GaMn2Zr2GeC2 (No. 187), superlattice period 1 + 1 by PET-OMat-S (machine-learned potential) => G_VRH 74.77 GPa, polycrystalline Young's modulus (Hill) 189.2 GPa, second-order elastic constant C11 230.4 GPa, second-order elastic constant C12 91.15 GPa, second-order elastic constant C13 91.44 GPa, second-order elastic constant C33 203.7 GPa
V4Hf2AsP (No. 12), superlattice period 2 + 2 by PET-MAD-S 1.6 (machine-learned potential) => atomic volume 15.3 Å³ per atom
4H-tin diselenide (No. 186) by HSE06+D3 => atomic volume 26.8 Å³ per atom; vs measured: SnSe2 (P-3m1): volume 25.74 Å³/atom (diffraction)
ZnMgSr2P2F2 (No. 115), superlattice period 1 + 1 by r2SCAN => CBM effective mass 0.39 m₀
BeHgSiGeAs4 (P2), 2 + 2 superlattice by MACE-MPA-0 (machine-learned potential) => G_VRH 27.16 GPa, polycrystalline Young's modulus (Hill) 71.69 GPa, Poisson's ratio from the Hill-averaged bulk and shear moduli 0.320, polycrystalline longitudinal sound velocity 4.286 km/s, transverse sound velocity vt of the polycrystalline aggregate 2.206 km/s, θD from elastic constants 259.8 K
Co2Ir3Zn3 (No. 47), superlattice period 1 + 1 by PBEsol => atomic volume 12.8 Å³ per atom
Al2SeSBrCl (No. 6), superlattice period 1 + 1 by r²SCAN+D3(BJ) (remark: doubtful: two programs disagree under rev-vdW-DF2) => hole effective mass mh* harmonically averaged over directions 1.135 m₀
Sn2Mo3V3 (No. 148), superlattice period 2 + 2 by PBEsol => theoretical band gap 0.00 eV
Pb2MgCaSr2 (No. 14), superlattice period 2 + 2 by r2SCAN => atomic volume 33.1 Å³ per atom
Ge2AsP (Aem2), 4 + 4 superlattice by SOGGA => formation energy from the elements -0.01 eV per atom
ordered Ti3Te0.5S0.5 (No. 38), superlattice period 1 + 1 by LDA => near-Fermi-level density of states (DOS, window half-width ≈ 0.4 eV) 0.965 states/eV per atom
ZrTiGe (P4/nmm) by r2SCAN => near-Fermi-level density of states (DOS, window half-width ≈ 0.4 eV) 0.775 states/eV per atom
TiZrSi (No. 28), superlattice period 2 + 2 by HSE06 => formation energy from the elements -0.64 eV per atom
CdMgBeSSe2 (No. 25), superlattice period 1 + 1 by HSE06 => hole effective mass mh* harmonically averaged over directions 0.519 m₀
RuNb5SiGe (No. 25), superlattice period 1 + 1 by PBEsol => near-Fermi-level density of states (DOS, window half-width ≈ 0.4 eV) 0.530 states/eV per atom, G_VRH 108.6 GPa, polycrystalline Young's modulus (Hill) 277.9 GPa, maximum zone-centre phonon frequency ω_max of the modelled cell 311.3 cm-1, Poisson's ratio from the Hill-averaged bulk and shear moduli 0.280, polycrystalline longitudinal sound velocity 6.361 km/s
aluminum telluride (No. 109) by MS1 => atomic volume 36.7 Å³ per atom
Na4SiGeO6 (Cm), 2 + 2 superlattice by HSE06 => formation energy from the elements -2.17 eV per atom
BiSnNi4Sb2 (No. 25), superlattice period 1 + 1 by PBEsol => formation energy from the elements -0.14 eV per atom
VTe2 (P-3m1) by rVV10 => net magnetization 0.39 μB/atom
tetragonal perovskite barium titanate by HSE06 => atomic volume 12.9 Å³ per atom; vs measured: volume 12.81 Å³/atom (298 K, diffraction)
PdSe2 (Pa-3) by PBEsol => formation energy from the elements -0.30 eV per atom
NiTa (No. 51) by MACE-MPA-0 (machine-learned potential) => atomic volume 14.3 Å³ per atom
CrW4 (No. 166) by r2SCAN => ρ_calc 17.27 g/cc, average distance from each atom to its closest neighbor 2.685 Å, a 4.411 Å, c-axis length 13.48 Å, average distance from W to its 8 nearest neighbors 2.701 Å
NiPtAl4 (Pmmn), 2 + 2 superlattice by PBEsol => atomic volume 16.0 Å³ per atom
Hf3Ti3Te4Se2 (R32), 1 + 1 superlattice by PET-MAD-S 1.6 (machine-learned potential) => G_VRH 65.10 GPa, polycrystalline Young's modulus (Hill) 161.5 GPa, second-order elastic constant C11 151.9 GPa, second-order elastic constant C12 62.61 GPa, second-order elastic constant C13 74.15 GPa, second-order elastic constant C33 228.0 GPa
Zn5CdSe3S3 (No. 146), superlattice period 2 + 2 by PET-OMAD-S (machine-learned potential) => formation energy from the elements -0.71 eV per atom
GaInAu2Hf2 (No. 160), superlattice period 1 + 1 by HSE12 => hole effective mass mh* harmonically averaged over directions 0.633 m₀
AuBaSi (No. 187) by HSE06 (remark: doubtful: it includes the strain energy of another functional's geometry) => formation energy from the elements -0.57 eV per atom
Ga2ZnCu4Mn (No. 123) by PBEsol => net magnetization 0.40 μB/atom
GaAu2Mg (No. 194) by r2SCAN => atomic volume 18.1 Å³ per atom; vs measured: volume 17.91 Å³/atom (297 K, diffraction)
ZnIrTiMg (No. 216) by HSE06 => theoretical band gap 0.00 eV
TaWRu4In2 (P-3m1), 3 + 3 superlattice by r²SCAN+rVV10 => near-Fermi-level density of states (DOS, window half-width ≈ 0.4 eV) 0.777 states/eV per atom